First-principles data

## Zn3Cu2MgSi2 (P3m1)
hybrid DFT (HSE06) results
calculated band gap Eg: 0.0 eV

## 4H-ZnS (P6_3mc), +0.5% (11-20) biaxial strain
GW (G₀W₀@r2SCAN) results
calculated band gap Eg: 3.5 eV
experimental value: unstrained ZnS (4H, P63mc): band gap 3.85 eV

## C14H8Hg2I4S6 (P-1), +2.25% (001) biaxial strain
optB88-vdW results
calculated band gap Eg: 1.9 eV

## CdZn3O4 (R-3m), -2% biaxial strain in the (0001) plane
r2SCAN+D4 results
calculated band gap Eg: 0.9 eV
experimental value: CdZn3O4 (alloy, P63mc): band gap 2.46 eV (film, near-band-edge luminescence)